Ru4SiGe [Pmn21] by PET-OMat-S (machine-learned potential) => G_Hill 98.00 GPa, isotropic Young's modulus in the Voigt–Reuss–Hill (VRH) scheme 259.1 GPa, largest normal-mode wavenumber at the simulation cell's Brillouin-zone center 348.9 cm⁻¹, energy of mixing ΔE_mix (reference states: Ru2Si and Ru2Ge, both in space group Pnma) 6.397 meV atom⁻¹, ν_VRH 0.322, longitudinal sound velocity vl (polycrystalline) 6.038 km/s
Pb2SSe [Pmn21, No. 31] by MACE-MPA-0 (machine-learned potential) => G_Hill 19.12 GPa, isotropic Young's modulus in the Voigt–Reuss–Hill (VRH) scheme 49.31 GPa, ν_VRH 0.289, longitudinal sound velocity vl (polycrystalline) 2.925 km/s, S-wave velocity of the polycrystalline material 1.592 km/s, θD from elastic constants 172.3 K
cubic BaSnO3 [Pm-3m] by r2SCAN meta-GGA => G_Hill 102.7 GPa, isotropic Young's modulus in the Voigt–Reuss–Hill (VRH) scheme 253.3 GPa, ν_VRH 0.234, longitudinal sound velocity vl (polycrystalline) 6.422 km/s, S-wave velocity of the polycrystalline material 3.787 km/s, θD from elastic constants 517.1 K; vs lab value: shear modulus = 99.9 GPa (cubic, ceramic, 298 K, about 95% dense), Young's modulus = 244 GPa (powder, ultrasonic pulse-echo), Poisson's ratio = 0.22 (ceramic, 298 K, 95% dense, derived from measured E and G), longitudinal speed of sound = 6.37 km/s (at 95% of full density, at room temperature, by ultrasonic pulse-echo, on a polycrystal), transverse speed of sound = 3.81 km/s (at 95% of the theoretical density, at room temperature, by ultrasonic pulse-echo, on a sintered polycrystal), Debye temperature = 522 K (polycrystal, 95% dense, from elastic constants, ultrasonic pulse-echo sound speeds)
In2Ga2AlN5 (indium gallium aluminum nitride) [Cm, No. 8] by PET-OMat-S+D3(BJ) (machine-learned potential) => G_Hill 83.16 GPa, isotropic Young's modulus in the Voigt–Reuss–Hill (VRH) scheme 211.9 GPa, ν_VRH 0.274, theoretical Vickers hardness (Hv, empirical model) 12.56 GPa
YNi2Al2 intermetallic [I4/mmm, No. 139] by PET-OMat-S (machine-learned potential) => G_Hill 29.39 GPa, isotropic Young's modulus in the Voigt–Reuss–Hill (VRH) scheme 80.61 GPa, C11 141.8 GPa, C12 67.37 GPa, C13 97.48 GPa, C33 140.2 GPa
InGa5P6 [Pmm2] by GFN1-xTB (tight binding) => G_Hill 34.16 GPa, isotropic Young's modulus in the Voigt–Reuss–Hill (VRH) scheme 88.40 GPa, ν_VRH 0.294, theoretical Vickers hardness (Hv, empirical model) 5.157 GPa
ZrAgAl [P63/mmc] by PET-MAD-S 1.6 (machine-learned potential) => G_Hill 47.21 GPa, isotropic Young's modulus in the Voigt–Reuss–Hill (VRH) scheme 123.0 GPa, C11 188.6 GPa, C12 67.91 GPa, C13 81.89 GPa, C33 115.4 GPa
Pd9GaSn2 [P4/mmm] by PET-MAD-S 1.6 (machine-learned potential) => G_Hill 53.63 GPa, isotropic Young's modulus in the Voigt–Reuss–Hill (VRH) scheme 143.0 GPa, C11 192.9 GPa, C12 117.2 GPa, C13 117.9 GPa, C33 194.2 GPa
Cr2Co2NiPt3 intermetallic [Fmmm, No. 69] by PET-OMat-S (machine-learned potential) => G_Hill 112.0 GPa, isotropic Young's modulus in the Voigt–Reuss–Hill (VRH) scheme 279.3 GPa, largest normal-mode wavenumber at the simulation cell's Brillouin-zone center 263.7 cm⁻¹, energy of mixing ΔE_mix (reference states: CrCoPt2 and CrCoNi2, both in space group P4/mmm) 4.012 meV atom⁻¹, ν_VRH 0.246, longitudinal sound velocity vl (polycrystalline) 4.935 km/s
SbAs3N4O4 [P1, No. 1] by MACE-MPA-0 (machine-learned potential) => G_Hill 15.97 GPa, isotropic Young's modulus in the Voigt–Reuss–Hill (VRH) scheme 38.80 GPa, largest normal-mode wavenumber at the simulation cell's Brillouin-zone center 914.5 cm⁻¹, energy of mixing ΔE_mix (reference states: SbNO and AsNO, both in space group Cc) 7.513 meV atom⁻¹, ν_VRH 0.215, longitudinal sound velocity vl (polycrystalline) 3.441 km/s
CsCuF3 (cesium copper fluoride) [I4/mcm, No. 140] by PET-MAD-S 1.6 (machine-learned potential) => G_Hill 20.84 GPa, isotropic Young's modulus in the Voigt–Reuss–Hill (VRH) scheme 53.17 GPa, C11 58.41 GPa, C12 10.84 GPa, C13 31.62 GPa, C33 135.4 GPa
ZnHg4Se2Te3 [Imm2, No. 44] by PET-MAD-S 1.6 (machine-learned potential) => G_Hill 13.91 GPa, isotropic Young's modulus in the Voigt–Reuss–Hill (VRH) scheme 37.70 GPa, ν_VRH 0.356, longitudinal sound velocity vl (polycrystalline) 2.896 km/s, S-wave velocity of the polycrystalline material 1.371 km/s, θD from elastic constants 145.2 K
K2NaBi intermetallic [P63/mmc, No. 194] by PET-OMAD-S (machine-learned potential) => G_Hill 8.60 GPa, isotropic Young's modulus in the Voigt–Reuss–Hill (VRH) scheme 21.06 GPa, C11 27.54 GPa, C12 8.13 GPa, C13 5.44 GPa, C33 22.62 GPa
Sc2InN3 [I4/mmm] by r2SCAN meta-GGA => G_Hill 137.1 GPa, isotropic Young's modulus in the Voigt–Reuss–Hill (VRH) scheme 335.5 GPa, C11 409.7 GPa, C12 77.19 GPa, C13 127.2 GPa, C33 339.6 GPa
La2SnGe2 (lanthanum tin germanide) [P4/mbm, No. 127] by PET-MAD-S 1.6 (machine-learned potential) => G_Hill 29.08 GPa, isotropic Young's modulus in the Voigt–Reuss–Hill (VRH) scheme 74.26 GPa, C11 75.08 GPa, C12 40.42 GPa, C13 38.93 GPa, C33 122.1 GPa
In4AlAs5 [I-4] by GGA-PBEsol => G_Hill 28.54 GPa, isotropic Young's modulus in the Voigt–Reuss–Hill (VRH) scheme 73.64 GPa, C11 90.38 GPa, C12 39.00 GPa, C13 45.84 GPa, C33 83.51 GPa
NbCr intermetallic [Pm-3m, No. 221] by MACE-MPA-0 (machine-learned potential) => G_Hill 48.29 GPa, isotropic Young's modulus in the Voigt–Reuss–Hill (VRH) scheme 135.8 GPa, C11 426.7 GPa, C12 147.4 GPa, C44 19.15 GPa, ν_VRH 0.406
Y12SiGeTe6Se4 [C2/m, No. 12] by PET-MAD-S 1.6 (machine-learned potential) => G_Hill 31.50 GPa, isotropic Young's modulus in the Voigt–Reuss–Hill (VRH) scheme 80.62 GPa, largest normal-mode wavenumber at the simulation cell's Brillouin-zone center 328.7 cm⁻¹, energy of mixing ΔE_mix (reference states: Y6SiTe3Se2 and Y6GeTe3Se2, both in space group C2/m) -0.439 meV atom⁻¹, ν_VRH 0.280, longitudinal sound velocity vl (polycrystalline) 4.222 km/s
Ga3InN2As2 [R3m, No. 160] by PET-MAD-S 1.6 (machine-learned potential) => G_Hill 35.62 GPa, isotropic Young's modulus in the Voigt–Reuss–Hill (VRH) scheme 93.98 GPa, C11 114.7 GPa, C12 56.83 GPa, C13 65.16 GPa, C33 206.4 GPa
Sc4Li2Al3Ga intermetallic [Amm2, No. 38] by PET-OMAD-S (machine-learned potential) => G_Hill 28.88 GPa, isotropic Young's modulus in the Voigt–Reuss–Hill (VRH) scheme 74.11 GPa, largest normal-mode wavenumber at the simulation cell's Brillouin-zone center 435.4 cm⁻¹, energy of mixing ΔE_mix (reference states: Sc2LiGa2 and Sc2LiAl2, both in space group P4/mbm) 0.507 meV atom⁻¹, ν_VRH 0.283, longitudinal sound velocity vl (polycrystalline) 5.711 km/s
Ag3LaGa2O6 [C2/m] by SevenNet-0 (machine-learned potential) => G_Hill 33.31 GPa, isotropic Young's modulus in the Voigt–Reuss–Hill (VRH) scheme 90.89 GPa, largest normal-mode wavenumber at the simulation cell's Brillouin-zone center 595.0 cm⁻¹, ν_VRH 0.364, longitudinal sound velocity vl (polycrystalline) 4.855 km/s, S-wave velocity of the polycrystalline material 2.243 km/s
BaP3 (barium phosphide) [C2/m, No. 12] by HSE06 hybrid DFT => G_Hill 25.46 GPa, isotropic Young's modulus in the Voigt–Reuss–Hill (VRH) scheme 64.24 GPa, ν_VRH 0.262, longitudinal sound velocity vl (polycrystalline) 4.513 km/s, S-wave velocity of the polycrystalline material 2.564 km/s, θD from elastic constants 291.5 K
Sr6Pt2Pd intermetallic [P-31m, No. 162] by MACE-MPA-0 (machine-learned potential) => G_Hill 11.73 GPa, isotropic Young's modulus in the Voigt–Reuss–Hill (VRH) scheme 30.52 GPa, C11 39.91 GPa, C12 18.51 GPa, C13 18.99 GPa, C33 36.86 GPa
Fe5Pt2PdNi2 [Pmmm] by EAM (force field) => G_Hill 47.65 GPa, isotropic Young's modulus in the Voigt–Reuss–Hill (VRH) scheme 130.4 GPa, ν_VRH 0.368, longitudinal sound velocity vl (polycrystalline) 4.341 km/s, S-wave velocity of the polycrystalline material 1.983 km/s, θD from elastic constants 288.7 K
Y3AgAl3Ge2 (yttrium silver aluminum germanide) [P-62m, No. 189] by PET-OMat-S (machine-learned potential) => G_Hill 41.35 GPa, isotropic Young's modulus in the Voigt–Reuss–Hill (VRH) scheme 105.6 GPa, C11 114.9 GPa, C12 58.79 GPa, C13 56.16 GPa, C33 142.1 GPa
ZrCoCu2 intermetallic [Fmmm, No. 69] by EAM (force field) (remark: doubtful: it relaxed to a cell whose proportions differ from the given one's by over 8%) => G_Hill 24.84 GPa, isotropic Young's modulus in the Voigt–Reuss–Hill (VRH) scheme 70.17 GPa, C11 148.6 GPa, C12 146.1 GPa, C13 112.5 GPa, C33 164.4 GPa
In2MgSe2Te2 [C2, No. 5] by HSE06 hybrid DFT => G_Hill 14.30 GPa, isotropic Young's modulus in the Voigt–Reuss–Hill (VRH) scheme 36.20 GPa, ν_VRH 0.266, longitudinal sound velocity vl (polycrystalline) 3.041 km/s, S-wave velocity of the polycrystalline material 1.718 km/s, θD from elastic constants 178.0 K
SrMg3ZnO5 (strontium magnesium zinc oxide) [Cm, No. 8] by MACE-MPA-0 (machine-learned potential) => G_Hill 53.13 GPa, isotropic Young's modulus in the Voigt–Reuss–Hill (VRH) scheme 132.7 GPa, largest normal-mode wavenumber at the simulation cell's Brillouin-zone center 572.7 cm⁻¹, ν_VRH 0.248, longitudinal sound velocity vl (polycrystalline) 6.031 km/s, S-wave velocity of the polycrystalline material 3.490 km/s
Ca2Ag7AuP4 (calcium silver gold phosphide) [Pm, No. 6] by PET-MAD-S 1.6 (machine-learned potential) => G_Hill 26.84 GPa, isotropic Young's modulus in the Voigt–Reuss–Hill (VRH) scheme 72.31 GPa, largest normal-mode wavenumber at the simulation cell's Brillouin-zone center 299.3 cm⁻¹, ν_VRH 0.347, longitudinal sound velocity vl (polycrystalline) 3.961 km/s, S-wave velocity of the polycrystalline material 1.918 km/s
NaHgPbSb (sodium mercury lead antimonide) [F-43m, No. 216] by GGA-PBEsol => G_Hill 10.10 GPa, isotropic Young's modulus in the Voigt–Reuss–Hill (VRH) scheme 27.86 GPa, C11 51.87 GPa, C12 31.41 GPa, C44 10.02 GPa
BaYCo4P4 (barium yttrium cobalt phosphide) [P4/mmm, No. 123] by PET-OMat-S (machine-learned potential) => G_Hill 57.70 GPa, isotropic Young's modulus in the Voigt–Reuss–Hill (VRH) scheme 144.6 GPa, C11 198.9 GPa, C12 33.83 GPa, C13 69.26 GPa, C33 139.7 GPa
Mg3Y3PtSi2 (magnesium yttrium platinum silicide) [P-62m, No. 189] by PET-OMat-S (machine-learned potential) => G_Hill 52.59 GPa, isotropic Young's modulus in the Voigt–Reuss–Hill (VRH) scheme 128.7 GPa, C11 141.0 GPa, C12 34.98 GPa, C13 54.12 GPa, C33 128.9 GPa